{"compound": "hexagonal LiSrTl", "space_group": "P63/mmc", "method": "PBEsol", "E_f [eV per atom]": -0.3}
{"compound": "Sr3Al2Si4", "space_group": "P-3m1", "method": "anisotropic Eliashberg theory in PBEsol", "Tc (aniso. Eliashberg) [K]": 4.3}
{"compound": "tetragonal ZnCN2", "space_group": "P42/mmc", "method": "r2SCAN", "E_f [eV per atom]": -0.1}
{"compound": "rhombohedral Na2Pb2Te3", "space_group": "R-3m", "method": "r2SCAN", "E_f [eV per atom]": -0.7}
{"compound": "HfTiMo", "space_group": "P3m1", "method": "anisotropic Eliashberg theory in PBEsol", "Tc (aniso. Eliashberg) [K]": 5.2}
{"compound": "rock-salt CdS", "method": "r²SCAN, averaged at 300 K", "direction-averaged hole mass [m_e]": 0.52, "lab value": "CdS (wurtzite, P63mc): hole mass = 0.8 m_e"}
{"compound": "hexagonal BiCl3", "space_group": "P63/mmc", "method": "HSE06", "calculated E_gap [eV]": 4.1}
{"compound": "Ge2P2S6", "space_group": "Pc", "method": "DD-RSH-CAM with spin-orbit coupling", "calculated minimum direct energy gap less the fundamental gap with the dielectric-dependent range-separated hybrid DD-RSH-CAM [eV]": 0.07}
{"compound": "tetragonal YbAg8", "space_group": "I4/mmm", "method": "r2SCAN", "bulk modulus B0 [GPa]": 86}
{"compound": "K3Sr2As3", "space_group": "I4cm", "method": "r²SCAN+rVV10", "magnetic moment [μB/atom]": 0.0}
{"compound": "RbLiPb2Te3", "space_group": "R3m", "method": "r²SCAN+rVV10", "calculated E_gap [eV]": 1.7}
{"compound": "PtIrO4", "space_group": "Cmmm", "method": "r2SCAN", "ρ [g/cm³]": 11.56, "decomposition energy (negative if stable) [meV/atom]": 29, "cohesive energy per atom [eV per atom]": 4.79, "density of states at the Fermi energy [per eV per atom]": 0.33}
{"compound": "tetragonal CaMgBiAs", "space_group": "I4/mmm", "method": "r²SCAN+rVV10", "ρ [g/cm³]": 5.53, "decomposition energy (negative if stable) [meV/atom]": 133, "cohesive energy per atom [eV per atom]": 3.23, "density of states at the Fermi energy [per eV per atom]": 0.15}
{"compound": "Cs5AcTe8", "space_group": "I-4", "method": "r²SCAN+rVV10", "magnetic moment [μB/atom]": 0.0}
{"compound": "InGeS", "space_group": "R-3m", "method": "r²SCAN+rVV10", "DOS effective mass of electrons mde [m_e]": 0.10, "m*e along the lightest axis [m_e]": 0.08, "heaviest principal electron mass [m_e]": 0.12, "energy separation to the next conduction band at the CBM [eV]": 1.25, "m*_DOS,h [m_e]": 0.63, "smallest principal effective mass of holes [m_e]": 0.11}
{"compound": "orthorhombic InOI", "space_group": "Pmmn", "method": "optB86b-vdW", "ρ [g/cm³]": 5.83, "decomposition energy (negative if stable) [meV/atom]": 33}
{"compound": "hexagonal In2Ga4O9", "space_group": "P63/mcm", "method": "r2SCAN", "DOS effective mass of electrons mde [m_e]": 0.23, "m*e along the lightest axis [m_e]": 0.23, "heaviest principal electron mass [m_e]": 0.24, "energy separation to the next conduction band at the CBM [eV]": 2.27, "m*_DOS,h [m_e]": 6.13, "smallest principal effective mass of holes [m_e]": 1.36}
{"compound": "RuAsP", "space_group": "P21/c", "method": "r²SCAN+rVV10", "ρ [g/cm³]": 7.36, "decomposition energy (negative if stable) [meV/atom]": 11, "cohesive energy per atom [eV per atom]": 5.01, "lab value": "RuAsP (loellingite, Pnnm): density = 7.41 g/cm³ (298 K)"}
{"compound": "Y2MgGa2", "space_group": "P4/mbm", "method": "r2SCAN", "ρ [g/cm³]": 4.86, "cohesive energy per atom [eV per atom]": 3.76, "density of states at the Fermi energy [per eV per atom]": 0.58}
{"compound": "trigonal AsTeI", "space_group": "P3m1", "method": "r²SCAN+rVV10", "hole effective mass in the heaviest direction [m_e]": 0.95, "vertical energy spacing from the valence band edge to the next band below [eV]": 0.73, "minimum CB to CB+1 separation ΔE_min around the CBM [eV]": 0.32, "smallest energy separation to the next band among states near the valence band maximum [eV]": 0.60, "average in-plane electron effective mass [m_e]": 0.47}
{"compound": "orthorhombic ScIrSb", "space_group": "Pnma", "method": "r²SCAN, from the optical spectrum", "intraband plasma frequency [eV]": 3.55}
{"compound": "trigonal Li2La3I5", "space_group": "P-3m1", "method": "PBEsol, Reuss's bound at 300 K", "Reuss lower bound on the bulk modulus at T = 300 K from GGA-PBEsol [GPa]": 35}
{"compound": "hexagonal KCo2In9", "space_group": "P6/mmm", "method": "r2SCAN", "volume per atom [Å³ per atom]": 23, "lab value": "volume = 23.63 Å³/atom (293 K, diffraction)"}
{"compound": "rhombohedral La2TeF4", "space_group": "R-3m", "method": "r2SCAN", "E_f [eV per atom]": -3.9}
{"compound": "rhombohedral Li2AgFeF6", "space_group": "R3", "method": "r²SCANh", "calculated E_gap [eV]": 3.1}
{"compound": "La3Pt", "space_group": "Pnma", "method": "r2SCAN", "volume per atom [Å³ per atom]": 32}
{"compound": "trigonal Hg2AuSbF6", "space_group": "P-31m", "method": "r²SCAN+rVV10", "E_f [eV per atom]": -1.8}
{"compound": "tetragonal SrLuAu4", "space_group": "P4/mmm", "method": "r2SCAN", "magnetic moment [μB/atom]": 0.0}
{"compound": "Cu2ZnSiSe4", "space_group": "Pmn21", "method": "r2SCAN", "r2SCAN electronic dielectric constant": 8.03}
{"compound": "scheelite-type TlReO4", "method": "r2SCAN", "calculated min. direct gap [eV]": 3.43}
{"compound": "CaPrCo2O6", "space_group": "R32", "method": "r2SCAN", "ρ [g/cm³]": 6.07, "decomposition energy (negative if stable) [meV/atom]": 29}
{"compound": "tetragonal CsScO2", "space_group": "I-42d", "method": "r2SCAN", "magnetic moment [μB/atom]": 0.0}